## antiperovskite Ni3CdC (Pm-3m, No. 221), substitutional Al on the Cd site, 1 in every 8 substituted
DFT (PBEsol) results
lattice constant a: 3.801 Å
mean distance from the doped site to its 12 nearest neighbours: 2.567 Å
change in volume per atom: -0.825 %

## tetragonal TaWMo (I4mm, No. 107), substitutional Nb on the Ta site, 1 in every 9 substituted
r2SCAN+SOC results
remark: doubtful: it includes the strain energy of another functional's geometry
substitution energy: 0.22 eV

## tetragonal YTaO4 (yttrium orthotantalate) (I-4m2, No. 119), (100) slab, t_film = 8.0 Å
HSE06@PBE results
calculated smallest direct gap: 5.825 eV
experiment: bulk YTaO4 (C2/c): optical gap = 5.0 eV (single crystal, absorption edge from Tauc plots of polarized transmittance)

## orthorhombic Sc2AlN3 (Immm, No. 71), substitutional Ti on the Sc site, 1 in every 10 substituted
r2SCAN meta-GGA results
remark: doubtful: it includes the strain energy of another functional's geometry
substitution energy: 0.50 eV

## orthorhombic Rb2SnO2 (P212121, No. 19), (100) slab, t_film = 8.8 Å
DFT (PBE) results
mean distance to the nearest neighbour: 2.345 Å
distance between the film's outermost nuclei: 5.987 Å
shortest distance between two atoms: 2.016 Å

## ordered FeSe0.5S0.5, two-dimensional structure
SevenNet-0 (machine-learned potential) results
energy of formation: -0.45 eV per atom

## monoclinic Na8TiSn3O12 (C2, No. 5)
r2SCAN+D3(BJ) results
mean electron mass: 0.71 electron masses

## 3C-aluminium nitride, (110) slab, t_film = 6.2 Å
DFT (PBEsol) results
surface energy: 2.40 J/m²

## TaNbC (P3m1), neutral Ta interstitial, 27-atom cell, from the pure elements
PET-OMat-S (machine-learned potential) results
defect formation energy: 7.81 eV

## K3TlCl4 (Pm-3m)
DFT (PBE) results
hole mass (harmonic mean over directions): 0.462 m_e
shear modulus (Hill average): 8.66 GPa
Young's modulus (Hill average): 22.23 GPa
highest zone-centre vibration of the computed cell: 129.0 cm⁻¹
energy of mixing from KCl and TlCl in the Fm-3m structure: -3.32 meV/atom
Poisson's ratio (Hill average): 0.284

## InGaAl4P6 (P3m1)
DFT-LDA results
energy of formation: -0.49 eV per atom

## HfTi2Si3C6 (P31m), neutral Si vacancy, 36-atom cell
r2SCAN meta-GGA results
mean outward shift of the defect site's first shell of neighbours: 0.304 Å
largest shift of a host atom: 0.442 Å

## GaAlP2 (R3m), neutral Al-on-Ga antisite, 28-atom cell, from the pure elements
DFT-LDA results
remark: doubtful: it includes the strain energy of another functional's geometry
defect formation energy: -0.45 eV

## hcp aluminium, (11-20) slab, t_film = 21.5 Å
DFT (PBEsol) results
density of states within about 0.2 eV of the Fermi level: 0.455 states/eV per atom

## InN (indium mononitride), (11-20) slab, t_film = 5.4 Å
DFT (PBE) results
ionization potential: 5.20 eV

## rutile HfO2 (P42/mnm), (001) surface, 8.0 Å film
r2SCAN meta-GGA results
remark: doubtful: it includes the strain energy of another functional's geometry
surface energy: 2.31 J/m²

## monoclinic ordered Ga0.25Al0.75N (Pm, No. 6), neutral N self-interstitial, supercell size: 32 atoms, reference: pure elements
DFT (PBEsol) results
defect formation energy: 4.35 eV

## rock-salt ScP (Fm-3m), (110) surface, 5.6 Å film
DFT (PBEsol) results
surface energy: 1.82 J/m²

## GeBi2Te4 (R3m), neutral Ge vacancy, 28-atom cell
PBE0 results
calculated gap between filled and empty levels: 0.622 eV

## hexagonal NbSe2 (niobium(IV) selenide) (P63/mmc, No. 194), two-dimensional structure, 3-layer slab
PBE+D3(BJ) results
cleavage energy: 0.68 J/m²

## orthorhombic Ga3Al2P3As2 (Imm2, No. 44)
SevenNet-l3i5 (machine-learned potential) results
remark: without LO-TO splitting
top optical phonon: 407 cm⁻¹

## orthorhombic HInO2 (Pmn21, No. 31)
HSE06+D3(BJ) results
calculated widest gap near the Fermi level: 3.541 eV
calculated gap between filled and empty levels: 3.541 eV
experiment: optical gap = 3.7 eV (at an unstated temperature, by diffuse reflectance, on a powder)

## CuO (P42/mmc), (101) surface, 12.6 Å film
r2SCAN meta-GGA results
mean distance to the nearest neighbour: 1.888 Å
distance between the film's outermost nuclei: 11.09 Å
shortest distance between two atoms: 1.832 Å

## monoclinic SnGeSiN4 (P21/m, No. 11), (100) slab, t_film = 14.2 Å
DFT (PBEsol) results
mean distance to the nearest neighbour: 1.802 Å
distance between the film's outermost nuclei: 12.10 Å
shortest distance between two atoms: 1.684 Å